r²SCAN+rVV10 run on FeCo2Ga [Fm-3m] finished: D(E) averaged from about 0.4 eV below to about 0.4 eV above EF = 0.448 states/eV per atom, spin polarization ratio near the Fermi energy = -18.89 %, maximum local spin moment = 2.955 Bohr magnetons
HSEsol run on NbVC [C2/m] finished: D(E) averaged from about 0.4 eV below to about 0.4 eV above EF = 0.328 states/eV per atom
WC+SOC run on Ru2Rh [P3m1] finished: D(E) averaged from about 0.4 eV below to about 0.4 eV above EF = 0.969 states/eV per atom
PBEsol run on UGeTe [I4/mmm] finished: D(E) averaged from about 0.4 eV below to about 0.4 eV above EF = 2.103 states/eV per atom, spin polarization ratio near the Fermi energy = 73.85 %, maximum local spin moment = 1.664 Bohr magnetons [lab value: ordered moment 1.5 μB (for U, 4 K, neutron powder diffraction)]
rMS-RPBEl run on Hf3CSb [Cmcm], substitutional chlorine on the carbon site, 1 of 6 replaced finished: D(E) averaged from about 0.4 eV below to about 0.4 eV above EF = 0.396 states/eV per atom
HSE06 run on Pd3Au4Bi [I4/mmm], neutral Pd vacancy (next to 8 Au and 4 Bi), 32-atom cell finished: D(E) averaged from about 0.4 eV below to about 0.4 eV above EF = 0.327 states/eV per atom
MS-PBEl run on Hf3CP [Cmcm], substitutional sulfur on the carbon site, 1 of 6 replaced finished: D(E) averaged from about 0.4 eV below to about 0.4 eV above EF = 0.338 states/eV per atom
HSE06 run on RhPd4 [R-3m] finished: D(E) averaged from about 0.4 eV below to about 0.4 eV above EF = 1.160 states/eV per atom
PBEsol run on VPd2Zn [P4/mmm], neutral vacancy on the vanadium sublattice, 32-atom simulation cell finished: D(E) averaged from about 0.4 eV below to about 0.4 eV above EF = 0.703 states/eV per atom
PBEsol run on Sc5ZrRh4 [P4/mmm], substitutional yttrium on the scandium site (site 1 of 3), 1 of 20 replaced finished: D(E) averaged from about 0.4 eV below to about 0.4 eV above EF = 0.676 states/eV per atom
HSE06 run on A15 Mo3Si [Pm-3n] finished: D(E) averaged from about 0.4 eV below to about 0.4 eV above EF = 0.388 states/eV per atom
PBEsol run on Y5Zr3N8 [R-3m], neutral vacancy on the zirconium sublattice, 32-atom simulation cell finished: D(E) averaged from about 0.4 eV below to about 0.4 eV above EF = 0.121 states/eV per atom
vdW-DF2 run on Mg5RhCu4 [P4/mmm], neutral vacancy on the magnesium sublattice (site 3 of 3), 40-atom simulation cell finished: D(E) averaged from about 0.4 eV below to about 0.4 eV above EF = 0.341 states/eV per atom
MS0 run on Sc4BiTeSe2 [I-4m2] finished: D(E) averaged from about 0.4 eV below to about 0.4 eV above EF = 0.561 states/eV per atom
PBEsol run on BaZn5 [Cmcm] finished: D(E) averaged from about 0.4 eV below to about 0.4 eV above EF = 0.394 states/eV per atom
PBEsol run on BaInGe [P3m1] finished: D(E) averaged from about 0.4 eV below to about 0.4 eV above EF = 0.463 states/eV per atom